Crystal; Space group; System; expt.; Theory; Result
tetragonal Ti5Pt3 intermetallic; #115; -; -; rev-vdW-DF2; mean density of states in a window of roughly ±0.2 eV centred on E_F 0.764 states/eV per atom
monoclinic C3Ge5; #8; +2% biaxial strain in the (001) plane, other dimensions held; -; HSE06; "mean density of states in a window of roughly ±0.2 eV centred on E_F 0.084 states/eV per atom; E(ε) − E(0) 10.33 meV atom⁻¹; mean in-plane stress σ_∥ (positive = tensile) 5.138 GPa"
YScC; P2/m; +2.4% uniaxial strain along [010]; -; HSE06; "mean density of states in a window of roughly ±0.2 eV centred on E_F 0.432 states/eV per atom; E(ε) − E(0) 5.771 meV atom⁻¹; uniaxial normal stress (compression negative) 3.878 GPa"
L10 CoPt; #123; -; ordered moment 1.7 μB (for Co, on a powder); r2SCAN+SOC; "mean density of states in a window of roughly ±0.2 eV centred on E_F 0.794 states/eV per atom; largest local spin magnetic moment μ_spin 2.156 μB; largest single-atom μ_orb (magnitude) 0.100 μB"